Computed values

We ran LDA on indium arsenide (InAs) [P6$_{3}$/mmc] and found that its bulk modulus B$_{0}$ is 74 GPa. As measured, InAs (zincblende, F-43m) has a bulk modulus of 57.9 GPa.

We ran SCAN on a free-standing 2D crystal of Ba3 O4 Sn1 (same cell size and shape as Sr$_{3}$SnO$_{4}$) (remark: doubtful) and found that its conduction band minimum below the vacuum level is 2.5 eV.

We ran PBE on Mo2 Si6 W1 [C222] (uniaxial strain ε = -4.5% along [010]) (remark: without LO-TO splitting) and found that its maximum zone-center phonon frequency (no LO-TO splitting) is 453 1/cm.

When EuGaBi4 [Pnma] is calculated with PBE+U, the a is 10.29 Å, the b is 4.572 Å and the unit cell dimension c is 17.08 Å.

When Ca3CrNiO6 [C2/c] is calculated with PBE+U, the formation energy is -2.5 eV atom⁻¹.

We ran PBEsol on CdHgZn3S5 [R3m] (+0.8% biaxial strain in the (0001) plane) and found that its mean atomic volume is 22 Å³/atom.

When Co2 O3 Zn1 [C2/m] (spin-paired calculation) is calculated with r2SCAN, the average DOS within approximately ±0.4 eV of the Fermi level is 0.674 states/eV per atom.

We ran PET-OMat-S (machine-learned potential) on C3 Nb1 Ta2 [C2/m] (uniaxial strain ε = +2.4% along [001]) and found that its mean atomic volume is 11 Å³/atom.

When CaMn2Sb2 [P-3m1] (at 2 GPa) is calculated with r2SCAN, the net spin moment is 0.0 Bohr magnetons per atom.

When Co2 Ni2 Si7 Sn1 [Fmm2] is calculated with PBE, the mean atomic volume is 14 Å³/atom.

We ran rev-vdW-DF2 on WHfS4 [P-6m2] (+1.6% biaxial strain in the (0001) plane) and found that its a is 3.390 Å, its unit cell dimension c is 12.23 Å, its density is 6.694 g cm⁻³, its average distance from each atom to its closest neighbor is 2.498 Å, its shortest bond length from W to its first coordination sphere is 2.469 Å and its maximum distance from W to its first-shell neighbors is 2.469 Å.

When β-brass (CuZn) is calculated with PBE, the a is 2.968 Å, the density is 8.187 g cm⁻³ and the average distance from each atom to its closest neighbor is 2.571 Å. When CuZn (Pm-3m) is measured, a = 2.94 Å (β-brass, CsCl type, 298 K) and the density is 8.32 g/cm³ (zhanghengite, calculated from X-ray cell).

When spinel MgRh$_{2}$O$_{4}$ (uniaxial strain ε = -3% along [001]) is calculated with HSE06@PBE (remark: doubtful: the step to a band edge, which was taken from another method's bands, may not hold here), the theoretical direct band gap is 2.849 eV.

We ran PBEsol on B1 C2 V1 [P3m1] and found that its mean atomic volume is 9 Å³/atom.

We ran PBEsol on Ge1 Si1 [P6$_{3}$mc] (under biaxial strain of -3% in the (11$\bar{2}$0) plane) (remark: without LO-TO splitting) and found that its maximum zone-center phonon frequency (no LO-TO splitting) is 503 1/cm. Experiment gives Si0.5Ge0.5 (diamond-type random alloy, Fd-3m) a highest zone-centre phonon of 490 cm⁻¹ (film, 300 K, Raman scattering).

We ran r2SCAN on BaCaTi2O6 [P4/mmm] and found that its formation energy is -3.4 eV atom⁻¹.